DFT results

zinc-blende AlAs, ε_[111] = -3%, uniaxial by PBEsol -> computed electronic band gap 1.06 eV [experiment: unstrained AlAs (F-43m): band gap = 2.17 eV (298 K)]
WMo$_2$ (P-3m1) by PBE -> computed electronic band gap 0.00 eV
MgZn2Se2Te (P3m1), on the lattice of CdZn2Se2Te by PBE0 -> computed electronic band gap 2.47 eV
RbO$_3$I (R3m) by optB88-vdW -> computed electronic band gap 2.47 eV [experiment: band gap = 4.0 eV (powder)]
wurtzite ZnO (P63mc), +0.75% biaxial strain in the (0001) plane by PBE0@PBE -> computed electronic band gap 3.33 eV [experiment: unstrained ZnO (P63mc): band gap = 3.2 eV (bulk)]
CdZnTe2 (P-4m2) by HSE06@PBE -> computed electronic band gap 1.73 eV
ε-FeSi by HSE03 (remark: doubtful: the step to a band edge, which was taken from another method's bands, may not hold here) -> computed electronic band gap 1.18 eV [experiment: band gap = 0.07 eV (cubic B20, single crystal, infrared reflectivity)]
Lu$_2$Si$_2$O$_7$ (C2/m) by HSE06@PBE -> computed electronic band gap 6.64 eV [experiment: optical gap = 7.15 eV (10 K, exciton peak in synchrotron VUV luminescence excitation)]
marcasite-type RuAs$_2$ (Pnnm) by PBE0@PBE -> computed electronic band gap 1.55 eV [experiment: band gap = 0.69 eV (powder, temperature-dependent resistivity)]
SrBi$_3$ (Pm-3m) by LDA -> computed electronic band gap 0.00 eV [experiment: band gap = 0 eV (a metal, no gap)]
YScAlN$_3$ (P3m1), ε$_{biax}$ = -1% in the (0001) plane by HSEsol -> computed electronic band gap 1.22 eV
cubic BaF2 (Fm-3m) by HSE06 -> computed electronic band gap 8.84 eV [experiment: band gap = 10.59 eV]
antifluorite Be$_2$C, at 5 GPa by HSE06 -> computed electronic band gap 1.96 eV
hexagonal ZnTe (P6$_3$mc) by HSE06 -> computed electronic band gap 2.29 eV [experiment: ZnTe (P63mc): band gap = 2.3 eV (nanostructure, micro-photoluminescence of single nanowires at room temperature)]
CaGaSnH (P3m1) by PBE -> computed electronic band gap 0.22 eV
NaCl-type SrS, ε_[111] = +2.4%, uniaxial by B3LYP -> computed electronic band gap 4.23 eV [experiment: unstrained SrS (Fm-3m): band gap = 4.1 eV]
CdTe (Cmc2$_1$) by HSE06@PBE -> computed electronic band gap 1.48 eV [experiment: CdTe (F-43m): band gap = 1.45 eV (bulk)]
loellingite FeAs$_2$ by GW (G₀W₀@PBE) -> computed electronic band gap 0.41 eV [experiment: band gap = 0.2 eV (marcasite, single crystal, electrical resistivity)]
InAlSb2 (P3m1) by GW (G₀W₀@PBE) -> computed electronic band gap 1.02 eV
Ga$_2$Cu (P-3m1) by PBEsol -> computed electronic band gap 0.00 eV
Al$_3$P$_2$Sb (I-4m2), under biaxial strain of +1.6% in the (001) plane, other dimensions fixed by HSE06@PBE -> computed electronic band gap 1.70 eV
cubic BAs by HSE06+D3(BJ) -> computed electronic band gap 1.85 eV [experiment: band gap = 1.82 eV (cubic (zinc blende), single crystal, 300 K, UV-visible absorption)]
rock-salt PbTe (Fm-3m) by PBE -> computed electronic band gap 0.61 eV [experiment: band gap = 0.19 eV (rock salt, 4 K, earlier experiment)]
ordered Sc$_{0.5}$Al$_{0.5}$N (P-4m2) by WC -> computed electronic band gap 2.09 eV
rock-salt NaBr (Fm-3m) by GW (G₀W₀@PBEsol) -> computed electronic band gap 6.65 eV [experiment: band gap = 7.4 eV]
rock-salt TiN (Fm-3m), ε_[001] = +1.2%, uniaxial by PBEsol -> computed electronic band gap 0.00 eV [experiment: unstrained TiN (rock-salt (B1), Fm-3m): band gap = 0 eV (a metal, no gap)]
full-Heusler LuPd$_2$Sn by LAK -> computed electronic band gap 0.00 eV [experiment: band gap = 0 eV (BiF3 type, a metal, no gap)]
delafossite AgInO2 (R-3m), +4.5% biaxial strain in the (0001) plane, other dimensions held by HSE06@PBE -> computed electronic band gap 1.34 eV [experiment: unstrained AgInO2 (α, delafossite, R-3m): band gap = 1.92 eV]
K4Br3Cl (Pm-3m) by PBE -> computed electronic band gap 4.59 eV
delafossite ScCuO2 (R-3m) by GLLB-SC -> computed electronic band gap 4.48 eV [experiment: optical gap = 3.88 eV (3-layer polytype, powder, UV-vis absorption spectra)]
InGa$_2$AlAs$_4$ (P-42m) by LDA -> computed electronic band gap 0.48 eV
HfMoWC$_2$ (R3m) by PBE -> computed electronic band gap 0.00 eV